Simulation summary

Task: estimate the DFT-HSE06 result for SnIrCa (#129) (ε_biax = -1.5% in the (001) plane).
Answer: lowest q = 0 optical phonon frequency ν_opt (minus sign if imaginary) 94.29 cm^-1

Q: What does PET-MAD-S 1.6 (machine-learned potential) give for VZrSb (#139)?
A: The lowest q = 0 optical phonon frequency ν_opt (minus sign if imaginary) is 40.30 cm^-1.

Q: What does DFT-PBEsol give for BiMgCa (#139)?
A: The lowest q = 0 optical phonon frequency ν_opt (minus sign if imaginary) is 52.50 cm^-1.

Task: estimate the DFT-PBEsol result for PtGeSi (#216).
Answer: lowest q = 0 optical phonon frequency ν_opt (minus sign if imaginary) 89.43 cm^-1

Task: estimate the SevenNet-0 (machine-learned potential) result for KNaSeO4 (#82).
Answer: lowest q = 0 optical phonon frequency ν_opt (minus sign if imaginary) 60.40 cm^-1

Task: estimate the PBEsol+D3 result for SeOF2 (seleninyl fluoride) (#11) (remark: doubtful: it relaxed to a cell whose proportions differ from the given one's by over 8%).
Answer: lowest q = 0 optical phonon frequency ν_opt (minus sign if imaginary) 69.40 cm^-1

Q: What does DFT-r2SCAN give for ordered Sr0.5Ca0.5PdGa (#164)?
A: The lowest q = 0 optical phonon frequency ν_opt (minus sign if imaginary) is 69.12 cm^-1.

Q: What does PET-OMat-S (machine-learned potential) give for SnMn2CdO6 (#146)?
A: The lowest q = 0 optical phonon frequency ν_opt (minus sign if imaginary) is 111.3 cm^-1.

Task: estimate the DFT-r2SCAN result for ordered BeSe0.4Te0.6 (#119) (at p = 6 GPa).
Answer: lowest q = 0 optical phonon frequency ν_opt (minus sign if imaginary) 73.10 cm^-1, direction-averaged lattice contribution to the thermal conductivity at 300 K 51.65 W/mK, κL (⊥ c, 300 K) 60.96 W/mK and average lattice thermal conductivity of the isotopically pure crystal at 300 K 79.12 W/mK

Q: What does DFT-r2SCAN give for Bi2VSbO8 (I-4) (at 10 GPa)?
A: The lowest q = 0 optical phonon frequency ν_opt (minus sign if imaginary) is 64.75 cm^-1, the mean high-frequency relative permittivity is 6.075, the orientationally averaged refractive index in the long-wavelength limit is 2.465 and the extraordinary minus ordinary refractive index is -0.097.

Task: estimate the DFT-HSE06 result for PtB (platinum monoboride) (#63) (same cell size and shape as NiB).
Answer: lowest q = 0 optical phonon frequency ν_opt (minus sign if imaginary) 188.8 cm^-1

Q: What does PET-OMAD-S (machine-learned potential) give for B4CO4 (#82)?
A: The lowest q = 0 optical phonon frequency ν_opt (minus sign if imaginary) is 463.0 cm^-1, the direction-averaged lattice contribution to the thermal conductivity at 300 K is 129.0 W/mK, the κL (⊥ c, 300 K) is 134.9 W/mK, the lattice thermal conductivity parallel to c (300 K) is 117.2 W/mK and the average lattice thermal conductivity of the isotopically pure crystal at 300 K is 136.6 W/mK.

Q: What does DFT-PBEsol give for GaHfCo2 (#123) (ε_biax = +1.5% in the (001) plane)?
A: The lowest q = 0 optical phonon frequency ν_opt (minus sign if imaginary) is 114.8 cm^-1.

Task: estimate the optB88-vdW result for GeIBr2 (#12) (at p = 4 GPa).
Answer: lowest q = 0 optical phonon frequency ν_opt (minus sign if imaginary) 33.87 cm^-1

Task: estimate the DFT-r2SCAN result for LaRu2Si2N (I4/mmm) (+1.5% uniaxial strain along [110]).
Answer: lowest q = 0 optical phonon frequency ν_opt (minus sign if imaginary) 52.11 cm^-1

Q: What does DFT-HSE06 give for PtV (#123) (ε_biax = +4.5% in the (100) plane)?
A: The lowest q = 0 optical phonon frequency ν_opt (minus sign if imaginary) is 131.1 cm^-1.

Q: What does MACE-MPA-0 (machine-learned potential) give for Ba2SnPbO6 (C2/m) (-1% uniaxial strain along [100])?
A: The lowest q = 0 optical phonon frequency ν_opt (minus sign if imaginary) is 41.62 cm^-1.

Q: What does DFT-r2SCAN give for chalcopyrite zinc tin phosphide (ε_biax = +0.8% in the (100) plane)?
A: The lowest q = 0 optical phonon frequency ν_opt (minus sign if imaginary) is 86.63 cm^-1, the direction-averaged lattice contribution to the thermal conductivity at 300 K is 35.22 W/mK, the κL (⊥ c, 300 K) is 34.77 W/mK, the lattice thermal conductivity parallel to c (300 K) is 36.11 W/mK and the average lattice thermal conductivity of the isotopically pure crystal at 300 K is 40.16 W/mK.
Measurements on unstrained ZnSnP2 (I-42d) find a thermal conductivity of 4.2 W/(m K) (polycrystal, 300 K, flash thermal diffusivity).

Q: What does PET-OMat-S (machine-learned potential) give for SnAuLa (#186) (ε_biax = +2% in the (0001) plane)?
A: The lowest q = 0 optical phonon frequency ν_opt (minus sign if imaginary) is 53.77 cm^-1.

Task: estimate the PET-OMAD-S (machine-learned potential) result for Al3Cu3NbTa (#99) (ε_biax = +1.5% in the (001) plane).
Answer: lowest q = 0 optical phonon frequency ν_opt (minus sign if imaginary) 102.9 cm^-1

Q: What does DFT-PBEsol give for MgKTeI (#156)?
A: The lowest q = 0 optical phonon frequency ν_opt (minus sign if imaginary) is 39.38 cm^-1, the mean high-frequency relative permittivity is 4.208, the direction-averaged lattice contribution to the thermal conductivity at 300 K is 0.987 W/mK, the κL (⊥ c, 300 K) is 1.068 W/mK, the lattice thermal conductivity parallel to c (300 K) is 0.823 W/mK and the average lattice thermal conductivity of the isotopically pure crystal at 300 K is 0.996 W/mK.

Q: What does HSE06+D3(BJ) give for MoZrS4 (#6) (ε_biax = +3% in the (001) plane)?
A: The lowest q = 0 optical phonon frequency ν_opt (minus sign if imaginary) is 112.4 cm^-1.

Task: estimate the DFT-PBEsol result for Ba3SrNb2O9 (P-3m1).
Answer: lowest q = 0 optical phonon frequency ν_opt (minus sign if imaginary) -106.5 cm^-1

Task: estimate the DFT-r2SCAN result for Al2Co2Si (#164) (uniaxially strained by -1% along [0001]).
Answer: lowest q = 0 optical phonon frequency ν_opt (minus sign if imaginary) 235.0 cm^-1